DFT results

## BaPt2Sn2 [P21/m, no. 11]
r²SCAN results
volume: 24.3 Å³ per atom

## ThNi2In2 [P21/m, no. 11]
r²SCAN results
volume: 19.9 Å³ per atom

## Cd4BeTe5 [I-4]
r²SCAN+rVV10 results
volume: 31.7 Å³ per atom

## Zr3GeO8 [I-42m, no. 121]
r²SCAN results
volume: 11.0 Å³ per atom
measured: volume 10.91 Å³/atom (diffraction)